Computed values

According to r2SCAN, Fe₂Te₂Tl (space group Cmmm, orthorhombic) has a computed minimum direct energy gap of 0.33 eV.

According to r2SCAN, Ge₂O₆Ti (space group Cmmm, orthorhombic) has a computed minimum direct energy gap of 1.81 eV.

According to HSE06, Bi₃O₆Sm (space group R3, rhombohedral) (remark: 4f levels left out) has a computed minimum direct energy gap of 3.53 eV and a computed electronic band gap Eg with SOC included of 2.98 eV.

At the HSEsol level, K3V4O10(BO3) (space group P3) shows a computed minimum direct energy gap of 3.74 eV, a mass density of 2.92 g/cm³ and an E_compound − E_competing phases of 35 meV atom⁻¹.

According to r2SCAN+rVV10, Ga₂RbTe₃Tl (space group P2/m, monoclinic) has a computed minimum direct energy gap of 1.20 eV.

At the r2SCAN level, O₉Ti₂V₂ (space group C2/c, monoclinic) shows a computed minimum direct energy gap of 1.92 eV.

At the HSE06 level, GaSiSbTe (space group P-6m2) shows a computed minimum direct energy gap of 1.48 eV.

According to HSE06, O₆Pb₂Sn (space group Pnnm, orthorhombic) has a computed minimum direct energy gap of 1.00 eV, a mass density of 8.78 g/cm³ and an E_compound − E_competing phases of 16 meV atom⁻¹.

At the r2SCANh level, FeO₆V₂ (space group C2/c, monoclinic) shows a computed minimum direct energy gap of 1.00 eV, a mass density of 3.42 g/cm³ and an E_compound − E_competing phases of 56 meV atom⁻¹.

At the HSE06 level, Cu₄MgNb₂Te₈ (space group C222, orthorhombic) shows a computed minimum direct energy gap of 1.46 eV.

At the HSE06 level, Mg3ZnO4 (space group Pm-3m) shows a computed minimum direct energy gap of 5.37 eV.

According to r2SCAN+rVV10, In₂Mg₂S₄Se (space group P3̄m1, trigonal) has a computed minimum direct energy gap of 0.93 eV.

According to HSE06+D3, monoclinic InSe (space group C2/m, monoclinic) has a computed minimum direct energy gap of 1.72 eV, a mass density of 6.46 g/cm³ and an E_compound − E_competing phases of -32 meV atom⁻¹. Experimentally, InSe (layered) has a smallest direct gap of 1.42 eV (optical). Experimentally, InSe (phase not stated) has a density of 5.55 g/cm³.

At the HSE06 level, AcCdOP (space group P4/nmm, tetragonal) shows a computed minimum direct energy gap of 2.00 eV.

At the HSE06 level, As₄GeSr₂ (space group I4̄2d, tetragonal) shows a computed minimum direct energy gap of 0.72 eV.

At the HSE06 level, K2HgGeTe4 (space group I-42m) shows a computed minimum direct energy gap of 1.19 eV.

According to r2SCAN+U, ZnCoAl4O8 (space group F-43m) has a computed minimum direct energy gap of 4.23 eV.

According to HSE06, La₂Ni₂O₁₂PbRu₂Sr (space group P1, triclinic) has a computed minimum direct energy gap of 2.26 eV.

According to HSE06, BaLaO₉Si₃Tl (space group P1̄, triclinic) has a computed minimum direct energy gap of 5.46 eV and a computed electronic band gap Eg with SOC included of 5.16 eV.

At the HSE06 level, Cd₄SSe₃ (space group P6₃mc, hexagonal) shows a computed minimum direct energy gap of 1.68 eV.

According to HSE06, monoclinic Gd₂MoO₆ has a computed minimum direct energy gap of 3.46 eV and a computed electronic band gap Eg with SOC included of 3.45 eV. Measurements on it find a band gap of 3.28 eV (powder, absorption edge from reflection spectrum).

At the B3LYP level, CaGe₃Se₄ (space group R3, rhombohedral) shows a computed minimum direct energy gap of 2.41 eV, a computed electronic band gap Eg with SOC included of 2.37 eV, a mass density of 4.27 g/cm³ and an E_compound − E_competing phases of 24 meV atom⁻¹.

According to HSE06, SrCuScTe3 (space group Cmcm) has a computed minimum direct energy gap of 1.22 eV.

According to HSE06, GdNaNbO₇Ta (space group Imma, orthorhombic) has a computed minimum direct energy gap of 2.81 eV.